{"formula": "InAgRbCl6", "sg": "C2, no. 5", "xc": "r2SCAN meta-GGA", "lattice parameter a [angstrom]": 6.994, "b-axis length [angstrom]": 11.10, "lattice constant c [angstrom]": 7.277, "mass per unit volume [g/cm3]": 3.071, "mean nearest-neighbour (NN) spacing [angstrom]": 2.564, "lattice angle β of the conventional cell [degrees]": 94.10}
{"formula": "Cu2TiHfGe4", "sg": "P4mm, no. 99", "xc": "r2SCAN meta-GGA", "lattice parameter a [angstrom]": 3.724, "lattice constant c [angstrom]": 8.944}
{"formula": "Y4AsSe3", "sg": "I4/mmm, no. 139", "case": "bismuth dopant on an yttrium site (next to 2 As and 4 Se), site fraction 1/16", "xc": "r2SCAN meta-GGA", "lattice parameter a [angstrom]": 5.827, "lattice constant c [angstrom]": 11.69, "mean dopant–neighbour distance over the 6 closest atoms [angstrom]": 3.146, "per-atom volume change ΔV/V0 [%]": 2.944}
{"formula": "Pd3CoSi4", "sg": "Pm, no. 6", "case": "gold dopant on a cobalt site, site fraction 1/4", "xc": "r2SCAN meta-GGA", "lattice parameter a [angstrom]": 5.510, "b-axis length [angstrom]": 3.421, "lattice constant c [angstrom]": 6.049, "mean dopant–neighbour distance over the 6 closest atoms [angstrom]": 2.557, "per-atom volume change ΔV/V0 [%]": 2.573}
{"formula": "2H-NbTe2", "sg": "P63/mmc", "xc": "r2SCAN+D3(BJ)", "lattice parameter a [angstrom]": 3.692, "lattice constant c [angstrom]": 13.49}
{"formula": "SnGeSSe", "sg": "Pm, no. 6", "case": "bismuth dopant on a germanium site (next to 2 S and 1 Se), x_Bi = 12.5%", "xc": "r2SCAN+rVV10", "lattice parameter a [angstrom]": 4.496, "b-axis length [angstrom]": 3.962, "lattice constant c [angstrom]": 10.96, "mean dopant–neighbour distance over the 3 closest atoms [angstrom]": 2.804, "per-atom volume change ΔV/V0 [%]": 1.275}
{"formula": "Ba3Ga3Si2NbO14", "sg": "P321", "case": "La substituting for Ba, 1 in 6", "xc": "r2SCAN meta-GGA", "lattice parameter a [angstrom]": 8.462, "lattice constant c [angstrom]": 5.232, "mean dopant–neighbour distance over the 8 closest atoms [angstrom]": 2.600, "per-atom volume change ΔV/V0 [%]": -1.490}
{"formula": "Ba3Ca", "sg": "C2/m", "case": "La substituting for Ca, 1 in 8", "xc": "r2SCAN meta-GGA", "lattice parameter a [angstrom]": 8.818, "b-axis length [angstrom]": 8.821, "lattice constant c [angstrom]": 13.05, "mean dopant–neighbour distance over the 12 closest atoms [angstrom]": 4.346, "per-atom volume change ΔV/V0 [%]": -1.159}
{"formula": "δ-SnAu", "case": "platinum dopant on a gold site, site fraction 1/16", "xc": "r2SCAN meta-GGA", "lattice parameter a [angstrom]": 4.337, "lattice constant c [angstrom]": 5.604, "mean dopant–neighbour distance over the 8 closest atoms [angstrom]": 2.791, "per-atom volume change ΔV/V0 [%]": -0.765}
{"formula": "Zn2Cd3SeTe4", "sg": "R3m, no. 160", "xc": "HSE06 hybrid DFT", "lattice parameter a [angstrom]": 4.460, "lattice constant c [angstrom]": 54.83, "mass per unit volume [g/cm3]": 5.577, "mean nearest-neighbour (NN) spacing [angstrom]": 2.684, "closest atom–atom distance [angstrom]": 2.652}
{"formula": "Al3InP2Sb2", "sg": "Cmm2, no. 35", "xc": "r2SCAN meta-GGA", "lattice parameter a [angstrom]": 8.328, "b-axis length [angstrom]": 8.392, "lattice constant c [angstrom]": 5.935}
{"formula": "Zr4C2SbAs", "sg": "P-6m2", "xc": "r2SCAN meta-GGA", "lattice parameter a [angstrom]": 3.464, "lattice constant c [angstrom]": 13.28}
{"formula": "TaCo2Al", "sg": "Fm-3m", "measured": "a = 5.93 Å", "xc": "r2SCAN meta-GGA", "lattice parameter a [angstrom]": 5.921}
{"formula": "Ga3Fe2Mn", "sg": "Cmmm, no. 65", "case": "zinc dopant on an iron site, site fraction 1/12", "xc": "r2SCAN meta-GGA", "lattice parameter a [angstrom]": 3.754, "b-axis length [angstrom]": 11.32, "lattice constant c [angstrom]": 3.762, "mean dopant–neighbour distance over the 12 closest atoms [angstrom]": 2.680, "per-atom volume change ΔV/V0 [%]": 0.694}
{"formula": "Au12Ba", "sg": "C2/m, no. 12", "xc": "DFT (PBEsol)", "lattice parameter a [angstrom]": 10.94, "b-axis length [angstrom]": 9.399, "lattice constant c [angstrom]": 5.622}
{"formula": "Ga3AlPAs3", "sg": "P3m1", "case": "S substituting for P, 1 in 4", "xc": "r2SCAN meta-GGA", "lattice parameter a [angstrom]": 3.985, "lattice constant c [angstrom]": 12.99, "mean dopant–neighbour distance over the 4 closest atoms [angstrom]": 2.489, "per-atom volume change ΔV/V0 [%]": 0.803}
{"formula": "PtPd4InGe", "sg": "P4/mmm", "xc": "r2SCAN meta-GGA", "lattice parameter a [angstrom]": 4.019, "lattice constant c [angstrom]": 7.028, "mass per unit volume [g/cm3]": 11.82, "mean nearest-neighbour (NN) spacing [angstrom]": 2.595, "In–neighbour distance averaged over the 12 closest atoms [angstrom]": 2.852}
{"formula": "PtSeTe", "sg": "C2/m, no. 12", "case": "indium dopant on a platinum site (next to 6 Se), x_In = 12.5%", "xc": "r2SCAN+D3(BJ)", "lattice parameter a [angstrom]": 12.51, "b-axis length [angstrom]": 3.920, "lattice constant c [angstrom]": 12.43, "mean dopant–neighbour distance over the 6 closest atoms [angstrom]": 2.729, "per-atom volume change ΔV/V0 [%]": 1.421}
{"formula": "InCu8Mg3", "sg": "Cm, no. 8", "case": "lithium dopant on a copper site (site 1 of 4), site fraction 1/24", "xc": "DFT (PBEsol)", "lattice parameter a [angstrom]": 8.511, "b-axis length [angstrom]": 4.911, "lattice constant c [angstrom]": 8.538, "mean dopant–neighbour distance over the 6 closest atoms [angstrom]": 2.490, "per-atom volume change ΔV/V0 [%]": 0.375}
{"formula": "InCuRhNb", "sg": "F-43m, no. 216", "xc": "r2SCAN meta-GGA", "lattice parameter a [angstrom]": 6.321}
{"formula": "Sn4GeTe5", "sg": "I4, no. 79", "case": "lead dopant on a germanium site, site fraction 1/4", "xc": "r2SCAN meta-GGA", "lattice parameter a [angstrom]": 10.00, "lattice constant c [angstrom]": 6.430, "mean dopant–neighbour distance over the 5 closest atoms [angstrom]": 3.193, "per-atom volume change ΔV/V0 [%]": 1.170}
{"formula": "InCuAg4", "sg": "P4/mmm, no. 123", "case": "magnesium dopant on a silver site (13-fold site), site fraction 1/16", "xc": "r2SCAN meta-GGA", "lattice parameter a [angstrom]": 3.003, "lattice constant c [angstrom]": 11.48, "mean dopant–neighbour distance over the 13 closest atoms [angstrom]": 2.894, "per-atom volume change ΔV/V0 [%]": 0.289}
{"formula": "Ga6TeSe5", "sg": "P3m1, no. 156", "case": "mercury dopant on a gallium site (site 1 of 6), site fraction 1/18", "xc": "r2SCAN+D3(BJ)", "lattice parameter a [angstrom]": 3.837, "lattice constant c [angstrom]": 23.92, "mean dopant–neighbour distance over the 4 closest atoms [angstrom]": 2.629, "per-atom volume change ΔV/V0 [%]": -0.170}
{"formula": "Pt6Pd", "sg": "C2/m, no. 12", "xc": "DFT (PBEsol)", "lattice parameter a [angstrom]": 9.181, "b-axis length [angstrom]": 2.764, "lattice constant c [angstrom]": 8.280, "mass per unit volume [g/cm3]": 20.29, "mean nearest-neighbour (NN) spacing [angstrom]": 2.751, "lattice angle β of the conventional cell [degrees]": 95.71}
{"formula": "Zn2AgSr3Ba3", "sg": "P31m, no. 157", "xc": "r2SCAN meta-GGA", "lattice parameter a [angstrom]": 8.940, "lattice constant c [angstrom]": 5.271}
{"formula": "NbCrTe5", "sg": "P21/m", "xc": "DFT (PBEsol)", "lattice parameter a [angstrom]": 9.796, "b-axis length [angstrom]": 3.704, "lattice constant c [angstrom]": 11.17, "mass per unit volume [g/cm3]": 7.114, "mean nearest-neighbour (NN) spacing [angstrom]": 2.735, "lattice angle β of the conventional cell [degrees]": 115.6}
{"formula": "PtY2Si3", "sg": "Fmmm, no. 69", "xc": "r2SCAN meta-GGA", "lattice parameter a [angstrom]": 8.090, "b-axis length [angstrom]": 8.247, "lattice constant c [angstrom]": 14.03}
{"formula": "KNbO3 (potassium niobate)", "sg": "Pm, no. 6", "case": "iridium dopant on a niobium site, site fraction 1/6", "xc": "DFT (PBEsol)", "lattice parameter a [angstrom]": 3.968, "b-axis length [angstrom]": 3.967, "lattice constant c [angstrom]": 3.968, "mean dopant–neighbour distance over the 6 closest atoms [angstrom]": 1.958, "per-atom volume change ΔV/V0 [%]": -2.545}
{"formula": "Pt3Li4Si", "sg": "R32, no. 155", "case": "bismuth dopant on a silicon site, site fraction 1/4", "xc": "r2SCAN meta-GGA", "lattice parameter a [angstrom]": 7.027, "lattice constant c [angstrom]": 16.52, "mean dopant–neighbour distance over the 10 closest atoms [angstrom]": 2.769, "per-atom volume change ΔV/V0 [%]": 4.308}
{"formula": "Cu2TlAlSe4", "sg": "I-4", "case": "Zn substituting for Al, 1 in 4", "xc": "r2SCAN meta-GGA", "lattice parameter a [angstrom]": 5.717, "lattice constant c [angstrom]": 11.53, "mean dopant–neighbour distance over the 4 closest atoms [angstrom]": 2.457, "per-atom volume change ΔV/V0 [%]": -0.240}
{"formula": "Zn5STe4", "sg": "Cm, no. 8", "case": "antimony dopant on a zinc site (next to 4 Te), site fraction 1/25", "xc": "r2SCAN meta-GGA", "lattice parameter a [angstrom]": 7.294, "b-axis length [angstrom]": 21.42, "lattice constant c [angstrom]": 4.231, "mean dopant–neighbour distance over the 4 closest atoms [angstrom]": 3.031, "per-atom volume change ΔV/V0 [%]": 1.555}
{"formula": "CoZrGe", "sg": "P4/nmm, no. 129", "xc": "r2SCAN meta-GGA", "lattice parameter a [angstrom]": 3.814, "lattice constant c [angstrom]": 6.427, "mass per unit volume [g/cm3]": 7.913, "mean nearest-neighbour (NN) spacing [angstrom]": 2.525, "closest atom–atom distance [angstrom]": 2.406}